| Compound | Symmetry | System | Functional | Remark | Result | experimental value |
|---|---|---|---|---|---|---|
| RbMgSbI6 | P312, trigonal | at 8 GPa | r²SCAN | - | dilatation ΔV/V -26.12 % | - |
| ordered In0.75Al0.25P | Amm2, orthorhombic | - | HSE | - | theoretical band-gap energy 1.90 eV | In0.75Al0.25P (alloy, P63mc): band gap = 2.05 eV (nanostructure, 300 K, cathodoluminescence) |
| ordered In0.5Ga0.5P | Cmmm, orthorhombic | - | GGA-PBEsol | - | lowest ω_opt(Γ) (< 0 if imaginary) 23.04 cm⁻¹ | - |
| Zr2MoAu intermetallic | P4/mmm, tetragonal | +0.75% shear strain between [100] and [001] | HSE | without LO-TO splitting | highest Γ-point phonon frequency 236 cm⁻¹ | - |